Calculated properties

| Formula | Symmetry | System | experiment | Theory | Remark | Result |
|---|---|---|---|---|---|---|
| Pb5Se4Te | R3m | - | - | AM05 | - | directionally averaged hole effective mass (harmonic mean) 0.579 m_e |
| C6 Si3 Ta2 Ti1 | P3m1 | +3.6% shear strain between [0001] and [11-20] | - | r²SCAN | - | min. optical phonon freq. at Γ (imag. as negative) 47.86 cm^-1 |
| Pb3SSe2 | I4/mmm | - | - | evGW0@r²SCAN | - | calculated Eg 0.67 eV |
| AuGaSe2 | P42/m | - | - | DFT-LDA | - | bulk modulus B 17 GPa |
| Pd3AgCu2 | P-3m1 | - | - | EAM (force field) | - | cell volume per atom 14.3 A^3/atom |
| Mg2ZnO3 | Immm | at 8 GPa | - | mBJ | - | calculated minimum direct band gap 5.781 eV |
| Ru3 Sc2 Sn1 | Cmmm | - | - | GGA-PBEsol | - | average DOS within approximately ±0.2 eV of the Fermi level 0.693 states/eV per atom; G_VRH 77.96 GPa; Hill-averaged Young's modulus 203.6 GPa; isotropically averaged Drude plasma energy 4.830 eV; ρ0λ averaged over transport directions 10.89 10⁻¹⁶ Ω m²; Voigt-Reuss-Hill Poisson ratio ν_VRH 0.306 |
| Al2 O5 S3 W2 | P1 | - | - | PET-OMAD-S (machine-learned potential) | - | shear sound speed (polycrystalline) 3.252 km/s; Debye temperature derived from elastic moduli 459.9 K |
| Cs1 I1 O6 Pb1 | P312 | on the lattice of CsGeO6I | - | PBE0+SOC | - | calculated Eg 5.14 eV |
| Al3 Co1 Ni1 Ru1 | P4mm | +2% biaxial strain in the (001) plane, other dimensions held | - | HSE12 | - | average DOS within approximately ±0.2 eV of the Fermi level 0.174 states/eV per atom; elastic strain energy 13.78 meV per atom; average of the two in-plane principal stresses (tension taken as positive) 8.734 GPa |
| Al1 As4 Ga1 In1 Y1 | Pm | - | - | GGA-PBEsol | - | effective mass of electrons 0.09 m_e |
| 3R-molybdenum(IV) selenide | R3m | +0.5% uniaxial strain along [1-100] | - | DFT-LDA | - | elastic strain energy 0.266 meV per atom; uniaxial stress (tension positive) 0.848 GPa |
| Co4 Ir3 Ni1 | C222 | - | - | DFT-LDA | - | average DOS within approximately ±0.4 eV of the Fermi level 1.542 states/eV per atom; spin polarization P close to the Fermi level -13.37 %; max. atomic spin moment ms 1.150 μ_B |
| half-Heusler HfPdSn | F-43m | - | - | GGA-PBEsol | without LO-TO splitting | top zone-centre optical mode 192 cm^-1 |
| cubic spinel MgV2O4 | - | +2% biaxial strain in the (001) plane | MgV2O4 (Fd-3m): ordered moment 0.47 μB (for V, the component along c, at a low temperature, by neutron diffraction, on a single crystal) | r²SCAN-L | not the ground state | average DOS within approximately ±0.4 eV of the Fermi level 0.481 states/eV per atom; spin polarization P close to the Fermi level 97.73 %; max. atomic spin moment ms 1.830 μ_B |
| CaPbF6 | Fm-3m | at 2 GPa | - | BLYP | - | static relative permittivity 5.6 |